Computed values

SrCa3Zn2N4 [Amm2], +0.75% biaxial strain in the (001) plane | r2SCAN | V/N: 17.1 Å3/atom
Ti$_3$HfCN$_3$ [Amm2], biaxial ε$_∥$ = +1.5%, (100) plane | PET-OMat-S (machine-learned potential) | V/N: 10.6 Å3/atom
Zn2Ge3Cu3O8 [P4mm] | rev-vdW-DF2 | V/N: 13.8 Å3/atom
Ba$_2$MnVO$_6$ [Pmm2], biaxial ε$_∥$ = +1.5%, (001) plane | PBEsol | V/N: 12.3 Å3/atom
Sn$_2$Pb$_3$Si$_3$ [P3m1] | RPBE | V/N: 33.3 Å3/atom
rutile-type cobaltous fluoride | PBEsol | V/N: 11.4 Å3/atom [experiment: volume = 11.69 Å³/atom (diffraction)]
triiron carbide (Fe$_3$C) [Pnma] | LDA (remark: doubtful) | V/N: 8.6 Å3/atom [experiment: volume = 9.66 Å³/atom (40 K, diffraction)]
Li3AgF4 [R-3m] | SevenNet-l3i5+D3(BJ) (machine-learned potential) | V/N: 9.6 Å3/atom
MgZnFe2F10 [C2] | r2SCAN (remark: not the ground state) | V/N: 12.3 Å3/atom
HfSiC$_2$ [P6$_3$mc] | PBEsol | V/N: 13.0 Å3/atom
TiTaNbC$_3$ [P3m1] | MACE-MPA-0 (machine-learned potential) | V/N: 10.9 Å3/atom
Co$_2$PdNi [R$\bar{3}$m], biaxial ε$_∥$ = -2%, (0001) plane | EAM (force field) | V/N: 11.9 Å3/atom